Simulation summary

[vdW-DF-cx] wulfenite (lead(II) molybdate) [I41/a]: compression modulus = 74 GPa [expt.: bulk modulus 71 GPa]
[HSE06+D3] cubic potassium manganese trifluoride: compression modulus = 70 GPa [expt.: bulk modulus 64.89 GPa (cubic perovskite, 298 K, adiabatic, from single-crystal elastic constants, ultrasonic pulse)]
[r2SCAN] strontium germanate [Pm-3m]: compression modulus = 193 GPa [expt.: bulk modulus 203 GPa (powder, synchrotron X-ray diffraction at 22-55 GPa)]
[PBEsol, Reuss's bound at 300 K, on the crystal relaxed again in that] zirconium dodecaboride [Fm-3m]: compression modulus = 231 GPa [expt.: bulk modulus 234 GPa (from elastic constants measured at low temperature)]
[PET-OMAD, Reuss's bound at 300 K, on a structure that the potential relaxed and DFT didn't] rock salt strontium telluride [Fm-3m]: compression modulus = 34 GPa [expt.: bulk modulus 40 GPa]
[PBE] manganese(II) tungstate [P2/c]: compression modulus = 119 GPa [expt.: bulk modulus 131 GPa (single crystal, high-pressure single-crystal diffraction of Macavei and Schulz)]
[vdW-DF3-opt2] CsCl-type ruthenium aluminide: compression modulus = 213 GPa [expt.: bulk modulus 208 GPa (polycrystal, experimental column of Table 8)]
[OFR2] CeRhAs [Pnma]: compression modulus = 114 GPa [expt.: bulk modulus 70 GPa (250 K, synchrotron powder XRD in a diamond anvil cell to 2.5 GPa)]
[BEEF-vdW] rock salt potassium chloride: compression modulus = 17 GPa [expt.: bulk modulus 18.4 GPa]
[rev-vdW-DF2] cesium thiocyanate [Pnma]: compression modulus = 15 GPa [expt.: bulk modulus 13.2 GPa (adiabatic)]
[r2SCAN] buetschliite (K2Ca(CO3)2): compression modulus = 53 GPa [expt.: bulk modulus 46.9 GPa (single crystal, 295 K, single-crystal and powder synchrotron XRD in a diamond anvil cell)]
[optB86b-vdW] perovskite potassium nickel trifluoride: compression modulus = 84 GPa [expt.: bulk modulus 85 GPa (from the measured elastic constants of Rousseau et al. 1974)]
[AM05, Reuss's bound, as under hydrostatic pressure] Ba1 O11 V6 [P63/mmc]: compression modulus = 179 GPa
[vdW-DF2, under hydrostatic pressure] chalcopyrite ZGP [I-42d]: compression modulus = 59 GPa [expt.: bulk modulus 79 GPa (energy-dispersive x-ray diffraction in a diamond anvil cell)]
[optB88-vdW] hydroxyl topaz (Al2SiO4(OH)2) [Pnma]: compression modulus = 155 GPa
[r²SCAN+D4] fluorite cadmium(II) fluoride: compression modulus = 115 GPa [expt.: bulk modulus 100.53 GPa (fluorite, 295 K, isothermal, ultrasonic pulse)]
[PBEsol] barium metal [Im-3m]: compression modulus = 9 GPa [expt.: bulk modulus 9.6 GPa (bcc)]
[HSE06+D3, Reuss's bound, as under hydrostatic pressure] titanium(III) oxychloride [Pmmn]: compression modulus = 35 GPa [expt.: bulk modulus 31 GPa (orthorhombic layered oxyhalide, ambient-pressure phase, 300 K, synchrotron x-ray powder diffraction)]
[MS2] spinel cadmium chromium selenide [Fd-3m]: compression modulus = 75 GPa [expt.: bulk modulus 81 GPa (powder, 300 K, synchrotron XRD in helium)]
[HSEsol] 3C-silicon carbide: compression modulus = 238 GPa [expt.: bulk modulus 224 GPa (β (cubic))]
[OFR2] B20 CoSi [P213]: compression modulus = 245 GPa [expt.: bulk modulus 207 GPa]
[revPBE+D3, Reuss's bound, as under hydrostatic pressure] O'3-NaNiO2 [C2/m]: compression modulus = 114 GPa [expt.: bulk modulus 119.6 GPa (monoclinic Jahn-Teller distorted layered, 290 K, high-pressure neutron powder diffraction)]
[rev-vdW-DF2] AlB2-type titanium diboride [P6/mmm]: compression modulus = 257 GPa [expt.: bulk modulus 250 GPa (single crystal, 300 K, rectangular parallelepiped resonance)]
[BLYP] fluorite-type strontium chloride [Fm-3m]: compression modulus = 31 GPa [expt.: bulk modulus 33.5 GPa (fluorite, single crystal, 300 K, adiabatic, Hill average from single-crystal elastic constants, ultrasonic pulse)]
[revPBE] rhodochrosite (MnCO3) [R-3c]: compression modulus = 85 GPa [expt.: bulk modulus 107 GPa (calcite structure, powder, 300 K, high-pressure energy-dispersive XRD)]
[RPBE, Reuss's bound, as under hydrostatic pressure] terbium orthophosphate [I41/amd]: compression modulus = 110 GPa
[OFR2] hcp Zn [P63/mmc]: compression modulus = 79 GPa [expt.: bulk modulus 59.8 GPa (hcp, isothermal)]
[r²SCAN+rVV10] rock-salt CaO [Fm-3m]: compression modulus = 120 GPa [expt.: bulk modulus 114 GPa (rocksalt, adiabatic)]
[PBEsol, Reuss's bound at 300 K, on the crystal relaxed again in that] C15 GdAl2: compression modulus = 77 GPa [expt.: bulk modulus 78 GPa]
[HSEsol, Reuss's bound, as under hydrostatic pressure] 2H-molybdenum diselenide: compression modulus = 20 GPa [expt.: bulk modulus 45.7 GPa (2H, high-pressure X-ray diffraction)]
[PET-MAD, Reuss's bound at 300 K, on a structure that the potential relaxed and DFT didn't] skutterudite rhodium triantimonide: compression modulus = 87 GPa [expt.: bulk modulus 95 GPa (skutterudite)]
[AFQMC, under hydrostatic pressure] zinc blende indium(III) arsenide [F-43m], after r2SCAN+rVV10 structural relaxation (remark: in a supercell of 8 atoms, carried to the infinite crystal by the RPA): compression modulus = 66 GPa [expt.: bulk modulus 60 GPa (zincblende)]